Calculated properties

Sr(N₃)₂ (Fddd) / r2SCAN+D4 / ΔHf: -0.27 eV per atom [measured: formation enthalpy 8.8 kJ/mol (298 K)]
Ba₃GeS₅ (Pnma) / r2SCAN0 / ΔHf: -1.96 eV per atom
MnV₂O₄ (Fd3̄m) / r2SCAN+rVV10 / ΔHf: -2.52 eV per atom
bismite (Bi₂O₃) / BEEF-vdW / ΔHf: -1.23 eV per atom [measured: formation enthalpy -574 kJ/mol (monoclinic, 298 K)]
galaxite (MnAl₂O₄) / optB88-vdW / ΔHf: -2.85 eV per atom [measured: formation enthalpy -2100 kJ/mol (298 K, thermochemical tables)]
B1 LaN / rev-vdW-DF2 / ΔHf: -1.46 eV per atom [measured: formation enthalpy -72 kcal/mol (NaCl type)]
RbAuI3 (C2/m) / AM05 / ΔHf: -0.65 eV per atom
Nb₂AlC MAX phase / BLYP / ΔHf: -0.50 eV per atom
KAg₂SbS₄ (I4̄2m) / BEEF-vdW / ΔHf: -0.42 eV per atom
ZnS₂ (Pa3̄) / vdW-DF-cx / ΔHf: -0.47 eV per atom
rock-salt TaC / PET-OMat (a learned potential that was trained on PBE), at its own relaxed structure and not DFT's / ΔHf: -0.59 eV per atom [measured: formation enthalpy -140 kJ/mol (fcc metal sublattice, 298 K)]
Rb₂TeI₆ (Fm3̄m) / GGA-PBEsol / ΔHf: -0.76 eV per atom
rock-salt VN / r2SCAN+D4 / ΔHf: -1.30 eV per atom [measured: formation enthalpy -52 kcal/mol, or -1.13 eV/atom (298 K)]
CsCdInTe3 (C2/c) / revPBE+D3 (remark: it relaxed far from the starting structure) / ΔHf: -0.54 eV per atom
CuP₂ (P2₁/c) / optB88-vdW / ΔHf: -0.13 eV per atom [measured: formation enthalpy -29 kcal/mol (298 K)]
EuIn2As2 (P63/mmc) / r2SCAN0 / ΔHf: -0.87 eV per atom
AgNbO3 (Pbcm) / LDA / ΔHf: -2.10 eV per atom
NdAlGe (I4₁md) / rev-vdW-DF2 / ΔHf: -0.72 eV per atom
demicheleite-(Cl) (BiSCl) (Pnma) / optB88-vdW / ΔHf: -0.80 eV per atom [measured: formation enthalpy -208 kJ/mol, or -0.717 eV per atom (give or take 0.023, at 298 K, from decomposition pressures)]
Li2MoO4 (R-3) / LDA / ΔHf: -2.39 eV per atom [measured: formation enthalpy -1521 kJ/mol, or -2.252 eV/atom (hexagonal)]
Mg10Si3O14(OH)4 (Pnn2) / GGA-PBE / ΔHf: -2.46 eV per atom [measured: Mg10Si3O14(OH)4 (superhydrous B, Pnnm): formation enthalpy -2.762 eV/atom (298 K, drop-solution calorimetry)]
Rh2Si (Pnma) / r2SCAN+rVV10 / ΔHf: -0.75 eV per atom
K₂Mn(SO₄)₂·2H₂O (P1̄) / r²SCAN / ΔHf: -1.64 eV per atom [measured: K2Mn(SO4)2(H2O)2 (phase not stated): formation enthalpy -743.7 kcal/mol (298 K)]
EuZn₂P₂ (P3̄m1) / r2SCAN+rVV10 / ΔHf: -0.87 eV per atom
orthorhombic Cr₇C₃ / HSE06+D3 / ΔHf: 0.27 eV per atom [measured: formation enthalpy -149.2 kJ/mol (298 K, adiabatic oxygen combustion calorimetry)]
rock-salt EuS (Fm3̄m) / GGA-PBEsol / ΔHf: -2.26 eV per atom [measured: formation enthalpy -106.7 kcal/mol (298 K)]
gamma-CuBr / vdW-DF2 / ΔHf: -0.37 eV per atom [measured: formation enthalpy -25 kcal/mol, or -0.542 eV/atom (298 K)]
Cs₃Bi₂I₆Cl₃ (P3̄m1) / HSE06 / ΔHf: -1.22 eV per atom
α-Sb₅O₇I / optB86b-vdW / ΔHf: -1.30 eV per atom
ScAu2 (I4/mmm) / GGA-PBE / ΔHf: -0.83 eV per atom [measured: formation enthalpy -250.2 kJ/mol (high-temperature direct synthesis calorimetry)]
KOH (P2₁/c) / PET-OMATPES (a learned potential that was trained on r2SCAN), at its own relaxed structure and not DFT's / ΔHf: -1.46 eV per atom [measured: KOH (P21/m): formation enthalpy -424.8 kJ/mol (298 K)]
1T-VSe2 (P-3m1) / revTPSS / ΔHf: -0.73 eV per atom